First-principles data

We ran vdW-DF-C09 on the (1 1 0) surface plane of rubidium indium sulfide RbInS2 (I-42d, No. 122) (t_film = 5.2 Å) and found that its E_vac − E_CBM is 1.8 eV.
We ran PBE+D3(BJ) on the (11-20) surface plane of gallium aluminum carbide Ga2Al2C3 (R-3m, No. 166) (t_film = 6.7 Å) and found that its E_vac − E_CBM is 3.6 eV.
We ran HSE06@PBE on a 2D sheet of SnSSe (P6_3mc, No. 186) (2 ML) (remark: doubtful) and found that its E_vac − E_CBM is 5.4 eV.
When a 2D sheet of ordered SnS0.5Se0.5 (Amm2, No. 38) (2 ML) is calculated with LDA (remark: doubtful), the E_vac − E_CBM is 3.8 eV.
When the (10-10) surface plane of indium aluminum sulfide InAlS3 (R-3, No. 148) (t_film = 7.3 Å) is calculated with LDA, the E_vac − E_CBM is 5.2 eV.
When a sheet of MgPb3O4 (I4mm) (2 layers) is calculated with HSE06@PBE (remark: doubtful), the E_vac − E_CBM is 1.7 eV.
We ran GGA-PBEsol on scandium sesquioxide (1 0 0) (C2/m, No. 12) (t_film = 5.6 Å) and found that its E_vac − E_CBM is 2.6 eV.
When ordered Sn0.5Ge0.5O2 (1 1 0) (I4_1md, No. 109) (t_film = 4.7 Å) is calculated with HSE, the E_vac − E_CBM is 5.9 eV.
We ran GGA-PBEsol on the (11-20) surface of MgZnO2 (P3m1) (9.8 Å film) and found that its E_vac − E_CBM is 3.7 eV.
When ordered Al0.5Ga0.5N (1 0 0) (P-4m2, No. 115) (t_film = 14.1 Å) is calculated with PBE0, the E_vac − E_CBM is 2.6 eV.
When the (1 1 0) surface plane of lithium silver fluoride LiAgF2 (I-42d, No. 122) (t_film = 5.5 Å) is calculated with GGA-PBE, the E_vac − E_CBM is 3.9 eV.
When monoclinic gallium sesquioxide (1 0 0) (t_film = 6.0 Å) is calculated with HSE06@PBE, the E_vac − E_CBM is 4.5 eV. Experimentally, it has an electron affinity of 4 eV (single crystal, (100) face, photoemission spectroscopy).
When the (0 1 0) surface plane of gallium aluminum phosphide GaAl2P3 (Imm2, No. 44) (t_film = 17.4 Å) is calculated with WC, the E_vac − E_CBM is 4.5 eV.
We ran LDA on a 2D sheet of ordered Hf0.5Zr0.5S2 (C2/m, No. 12) (3 ML) and found that its E_vac − E_CBM is 5.6 eV.
When alpha-quartz silicon(IV) oxide (0001) (P3_121, No. 152) (t_film = 9.1 Å) is calculated with GGA-PBE, the E_vac − E_CBM is 4.9 eV. In experiments on SiO2 (phase not stated), the electron affinity is 0.9 eV.
When the (010) surface of ScCu2InO4 (C2/m) (6.5 Å film) is calculated with GGA-PBEsol, the E_vac − E_CBM is 3.7 eV.
We ran HSE06+D3(BJ) on the (11-20) surface of InGa2AlSb4 (P3m1) (11.0 Å film) and found that its E_vac − E_CBM is 3.7 eV.
We ran r²SCAN on a 2D sheet of bismuth tellurium chloride (P6_3mc, No. 186) (3 ML) (remark: doubtful) and found that its E_vac − E_CBM is 3.9 eV.
We ran WC on α-caesium chloride (1 1 0) (Pm-3m, No. 221) (t_film = 14.4 Å) and found that its E_vac − E_CBM is 0.8 eV.
When ordered In0.5Ga0.5N (11-20) (R3m, No. 160) (t_film = 5.1 Å) is calculated with r²SCAN, the E_vac − E_CBM is 4.5 eV.
When the (11-20) surface plane of magnesium cadmium zinc oxide Mg2CdZnO4 (P3m1, No. 156) (t_film = 5.0 Å) is calculated with HSE, the E_vac − E_CBM is 3.3 eV.
When ordered Hf0.5Zr0.5O2 (0 1 0) (Pc, No. 7) (t_film = 10.5 Å) is calculated with GGA-PBEsol, the E_vac − E_CBM is 3.3 eV.
We ran rev-vdW-DF2 on a 2D sheet of indium monobromide (Cmcm, No. 63) (1L) and found that its E_vac − E_CBM is 2.7 eV.
We ran GGA-PBE on the (0 1 0) surface plane of yttrium scandium nitride YSc2N3 (Immm, No. 71) (t_film = 7.0 Å) and found that its E_vac − E_CBM is 3.1 eV.
When KAgSb2S4 (1 0 0) (C2, No. 5) (t_film = 6.8 Å) is calculated with PBE+D3, the E_vac − E_CBM is 3.1 eV.
We ran GGA-PBE on the (0001) surface of Y2O3 (R-3c) (15.2 Å film) and found that its E_vac − E_CBM is 1.2 eV. Measurements on Y2O3 (Ia-3) find an electron affinity of 1.84 eV.
We ran r2SCAN+D3(BJ) on GaAl2Sb2As (1 0 0) (Imm2, No. 44) (t_film = 4.3 Å) and found that its E_vac − E_CBM is 3.6 eV.
When Ge5Si (0 1 0) (Imm2, No. 44) (H-terminated 18.0 Å slab) is calculated with HSE06@PBE, the E_vac − E_CBM is 3.5 eV.
When GaAlAsP (0 1 0) (Cm, No. 8) (t_film = 17.7 Å) is calculated with GGA-PBE, the E_vac − E_CBM is 4.2 eV.
We ran HSE06@PBE on a 2D sheet of ordered Hf0.5Zr0.5Se2 (C2/m, No. 12) (2 ML) and found that its E_vac − E_CBM is 4.8 eV.
We ran GGA-PBE on the (1 0 0) surface plane of strontium hafnium tin oxide Sr2HfSnO6 (I4/m, No. 87) (t_film = 5.7 Å) and found that its E_vac − E_CBM is 2.4 eV.
We ran r2SCAN+D4 on the (11-20) surface of PbSb2O6-type CaSb2O6 (P-31m) (10.6 Å film) and found that its E_vac − E_CBM is 5.0 eV.